Computed values

Y2InGaS6 (P-6m2), at 6 GPa by GGA-PBEsol -> V/N 21.8 Å^3/atom
double perovskite Sr2MnMoO6 (P2_1/c) by PBE+U -> cell length a 5.715 angstrom, b-axis lattice constant 5.749 angstrom, cell length c 9.884 angstrom, β (conventional cell) 125.2 ° [measured: a = 5.667, b = 5.654 Å (295 K, neutron powder diffraction, on the paper's own axes)]
Mg4Fe2O7 (Cmce) by PBE+U -> V/N 10.7 Å^3/atom
YSc4GaN6 (Cm) by HSE -> calculated minimum direct band gap 1.476 eV
CsCl-type PbSe by LDA (remark: doubtful) -> average DOS within approximately ±0.4 eV of the Fermi level 0.414 states/eV per atom
Na2Co3Au (P6_3/mmc) by GGA-PBE -> maximum spin magnetic moment on a single atom 1.710 Bohr magnetons
GaP (R-3m), -0.5% (11-20) biaxial strain by r²SCAN (remark: without LO-TO splitting) -> highest optical phonon frequency at Γ 471 cm-1 [measured: unstrained GaP (F-43m): highest zone-centre phonon 364.2 cm⁻¹ (far-infrared ellipsometry)]
In4GaAsSb4 (R-3m) by r²SCAN -> cell length a 4.170 angstrom, cell length c 52.27 angstrom, mass density 6.903 g/cc, mean nearest-neighbor separation 2.920 angstrom
ZrTiO4 (P21/m), at 15 GPa by GGA-PBEsol (remark: doubtful) -> harmonic mean of the directional hole effective masses 1.146 m0
Y2SSe2 (P-6m2), +2% (0001) biaxial strain by SCAN -> V/N 30.7 Å^3/atom
Sb2Te3 (R-3m), -2% (0001) biaxial strain by optB88-vdW (remark: without LO-TO splitting) -> highest optical phonon frequency at Γ 164 cm-1 [measured: unstrained Sb2Te3 (rhombohedral, R-3m): highest zone-centre phonon 165 cm⁻¹ (Raman spectroscopy)]
GaAlN2 (C2/m) by r²SCAN -> heat of formation -0.98 eV/atom
Sc7InN8 (C2/m), +0.5% (010) biaxial strain by r2SCAN+D3(BJ)-ATM (remark: doubtful) -> electron band mass 0.31 m0
RuCo3 (R-3m), -1% (0001) biaxial strain by GGA-PBEsol -> V/N 11.1 Å^3/atom
Ga2SeS, two-dimensional structure by r²SCAN -> heat of formation -0.73 eV/atom
GeSn2C3 (P3m1) by LDA -> average DOS within approximately ±0.2 eV of the Fermi level 0.241 states/eV per atom
Ba2TaSnO6 (P4/mmm) by GGA-PBE -> cell length a 4.196 angstrom, cell length c 8.593 angstrom, mass density 7.356 g/cc, mean nearest-neighbor separation 2.233 angstrom
TiSi (Cmmm) by PET-MAD-S 1.6 (machine-learned potential) -> lowest zone-center optical phonon frequency (negative if imaginary) 157.3 cm-1
In3Al3N4As2 (P3m1) by GGA-PBEsol -> heat of formation -0.28 eV/atom
Sn3P4 (P6_3/m) by PET-MAD-S 1.6 (machine-learned potential) -> heat of formation 0.23 eV/atom
AlVS4 (P-6m2), at the lattice parameters of CrVS4 by LDA -> average DOS within approximately ±0.2 eV of the Fermi level 0.673 states/eV per atom, spin polarisation in the vicinity of the Fermi level -2.37 %, maximum spin magnetic moment on a single atom 0.131 Bohr magnetons
HfSnGe4Si2O16 (Cm), -3% biaxial strain in the (100) plane by r²SCAN -> cell length a 9.158 angstrom, b-axis lattice constant 5.644 angstrom, cell length c 9.665 angstrom, mass density 6.703 g/cc, mean nearest-neighbor separation 1.833 angstrom, minimum first-shell distance around Ge 1.847 angstrom
Sn5SiGe6 (P3m1), -1% biaxial strain in the (11-20) plane by LDA -> mean in-plane stress (negative in compression) -1.308 GPa
WReS2Se2 (P3m1) by PBE+D3(BJ) -> V/N 18.2 Å^3/atom